First-principles data

GeSb2Se4 in I-4m2, no. 119 / LDA / volume per atom 25.0 Å³ per atom
rock salt LaTe in Fm-3m, no. 225 / PET-OMat-S (machine-learned potential) / volume per atom 34.1 Å³ per atom [experiment: volume 33.11 Å³/atom (diffraction)]
B1 SrS / LDA / volume per atom 25.9 Å³ per atom [experiment: volume 27.26 Å³/atom (diffraction)]
Mn2CoNi in Fm-3m, at 6 GPa / LDA / volume per atom 10.6 Å³ per atom